DFT results

## LiBS2 (P3m1)
r²SCAN results
calculated energy gap: 1.01 eV

## Ag2PbSnS5 (P3m1)
rSCAN results
calculated energy gap: 0.00 eV

## Al₃B₅N₈ (P3m1), under 0.5 GPa pressure
PBE+D3(BJ) results
calculated energy gap: 0.00 eV

## LuAgOS (I-4m2)
PW91 results
calculated energy gap: 0.00 eV

## ordered In₀.₅Ga₀.₅P (P3m1), uniaxial strain ∥ [112̄0]: +2%
GW (G₀W₀@PBE) results
calculated energy gap: 1.19 eV
expt.: In0.5Ga0.5P (phase not stated): band gap 1.83 eV (p-type)

## WMo (Cmmm), +3% shear strain between [100] and [001]
PBEsol results
calculated energy gap: 0.00 eV

## Te (C2/m), at 0.5 GPa
PBEsol+SOC results
calculated energy gap: 0.00 eV
expt.: Te (hexagonal) at ambient pressure: band gap 0.32 eV (300 K, direct)

## Al₂O₃ (aluminum oxide) (R3m), (0001) biaxial strain, ε = -0.75%
HSE06@PBE results
calculated energy gap: 6.21 eV
expt.: unstrained Al2O3 (hR10, R-3c): band gap 8.7 eV (ceramic, >99% purity)

## Mg2ZnO3 (P-3m1), +2.4% biaxial strain in the (0001) plane
PBE0@PBE results
calculated energy gap: 5.38 eV

## wurtzite SnC (P63mc)
GW (G₀W₀@PBE) results
calculated energy gap: 1.53 eV

## stishovite (silica)
HSE06@PBE results
calculated energy gap: 7.98 eV
expt.: optical gap 8.75 eV (single crystal, 290 K, optical absorption threshold)

## AsNbO₄ (Pna2₁), +2.4% [001] uniaxial strain, lateral dimensions fixed
revPBE results
calculated energy gap: 2.54 eV